First-principles data

COSe (space group R3m, rhombohedral), constrained to the COS lattice
functional: rVV10
shear modulus (Hill average): 7.83 GPa
Young's modulus (Hill average): 20.34 GPa
elastic constant C11: 22.84 GPa
elastic constant C12: 10.91 GPa
elastic constant C13: 5.67 GPa

SnPb2S3 (space group P-3m1, trigonal)
functional: MACE-MPA-0 (machine-learned potential)
shear modulus (Hill average): 23.69 GPa
Young's modulus (Hill average): 61.53 GPa
elastic constant C11: 81.87 GPa
elastic constant C12: 30.91 GPa
elastic constant C13: 41.22 GPa
elastic constant C33: 67.79 GPa

Co3Mn2Ru2Ni (space group P-4m2, tetragonal)
functional: PET-OMat-S (machine-learned potential)
shear modulus (Hill average): 110.6 GPa
Young's modulus (Hill average): 254.8 GPa
elastic constant C11: 193.9 GPa
elastic constant C12: 70.94 GPa
elastic constant C13: 79.98 GPa
elastic constant C33: 260.0 GPa

CoRh6Ag (space group P4/mmm, tetragonal)
functional: PET-OMat-S (machine-learned potential)
remark: not the ground state
shear modulus (Hill average): 91.28 GPa
Young's modulus (Hill average): 236.8 GPa
highest zone-centre vibration of the computed cell: 229.0 cm⁻¹
Poisson's ratio (Hill average): 0.297
longitudinal speed of sound in a polycrystal: 5.247 km/s
transverse speed of sound in a polycrystal: 2.819 km/s

rhombohedral LaAlO3 (space group R-3c, rhombohedral)
functional: HSE
remark: doubtful: the cell is unstable against strain in DFT
shear modulus (Hill average): 92.32 GPa
Young's modulus (Hill average): 239.7 GPa
elastic constant C11: 328.6 GPa
elastic constant C12: 161.2 GPa
elastic constant C13: 94.11 GPa
elastic constant C33: 426.6 GPa
experiment: C11 = 337 GPa (Brillouin scattering and ultrasound), C12 = 151 GPa (Brillouin scattering and ultrasound), C13 = 93 GPa (Brillouin scattering and ultrasound), C33 = 411 GPa (Brillouin scattering and ultrasound)

La2Pt2Pd4B (space group I4/mmm, tetragonal)
functional: PET-MAD-S 1.6 (machine-learned potential)
shear modulus (Hill average): 15.47 GPa
Young's modulus (Hill average): 44.64 GPa
elastic constant C11: 156.3 GPa
elastic constant C12: 139.2 GPa
elastic constant C13: 102.6 GPa
elastic constant C33: 173.6 GPa

Hf4CN (space group I-4m2, tetragonal)
functional: MACE-MPA-0 (machine-learned potential)
shear modulus (Hill average): 90.71 GPa
Young's modulus (Hill average): 231.1 GPa
elastic constant C11: 321.9 GPa
elastic constant C12: 117.0 GPa
elastic constant C13: 114.5 GPa
elastic constant C33: 221.5 GPa

Zr4RhCu (space group Cmmm, orthorhombic)
functional: PET-MAD-S 1.6 (machine-learned potential)
shear modulus (Hill average): 41.84 GPa
Young's modulus (Hill average): 110.8 GPa
Poisson's ratio (Hill average): 0.325
longitudinal speed of sound in a polycrystal: 4.598 km/s
transverse speed of sound in a polycrystal: 2.343 km/s
elastic Debye temperature: 291.4 K